Computed values

formula & space group & system & theory & remark & volume [Å³ per atom] & lab value \\
\hline
CClN & Pmmn & - & LDA & - & 17.5 & volume 21.63 Å³/atom (diffraction) \\
BaCuCrF6 & C2 & - & SevenNet-0 (machine-learned potential) & - & 16.4 & - \\
C$_{18}$H$_{10}$Cl$_2$N$_2$O$_4$ & P2$_1$/c & at 6 GPa & rVV10 & - & 8.5 & C18H10Cl2N2O4 (P21/c) at ambient pressure: volume 10.73 Å³/atom (305 K, diffraction) \\
Sc4MnPd2Zn & R-3m & - & PET-OMat-S (machine-learned potential) & - & 17.7 & - \\
AgAlTe$_2$ & Amm2 & - & MACE-MPA-0 (machine-learned potential) & - & 32.2 & AgAlTe2 (I-42d): volume 29.31 Å³/atom (diffraction) \\
MgZnPbMnO$_6$ & R3 & - & r2SCAN & - & 10.9 & - \\
Rh$_5$PtAl$_6$ & Cmmm & - & MS0 & - & 13.3 & - \\
AlSbSSe$_3$ & P1 & - & HSE06 & - & 30.1 & - \\
VMnFeZn & F$\bar{4}$3m & - & MACE-MPA-0 (machine-learned potential) & - & 12.4 & - \\
Ta$_2$Cr$_3$Cu & R$\bar{3}$m & - & PET-OMat-S (machine-learned potential) & - & 13.7 & - \\
Ta3Zr2CN4 & P3m1 & - & r2SCAN & - & 11.5 & - \\
Y$_3$Sc$_3$C$_2$ & C2/m & C2/m order with 50% unlike pairs & r2SCAN & - & 22.8 & - \\
Ba2Li6In & P-3m1 & -3% uniaxial strain along [0001] & r²SCAN+D3(BJ)-ATM & - & 28.4 & - \\
MgHfPtZn & P4$_2$/mmc & - & r2SCAN & - & 17.0 & - \\
C$_{30}$H$_{15}$IN$_9$ & P1 & at 3 GPa & r²SCAN+D3(BJ) & doubtful: the cell isn't fully relaxed & 10.1 & C30H15IN9 (P1) at ambient pressure: volume 12.48 Å³/atom (293 K, diffraction) \\
ZnTaVO$_6$ & Cm & - & r2SCAN & - & 11.6 & - \\